When calcium hexafluorosilicate (R-3, rhombohedral) is calculated with GGA-PBEsol, the volume is 14.0 Å³/atom.
When C24H12B2N4S4 (P-1, triclinic) (1.5 GPa) is calculated with HSE06+D3(BJ), the volume is 11.1 Å³/atom. Measurements on C24H12B2N4S4 (P-1) at ambient pressure find a volume of 12.53 Å³/atom (173 K, diffraction).
We ran rVV10 on Si8H19AlCl2N2 (P2_1, monoclinic) and found that its volume is 14.4 Å³/atom.
When CBrN (I4mm) (at 4 GPa) is calculated with rVV10, the volume is 19.7 Å³/atom.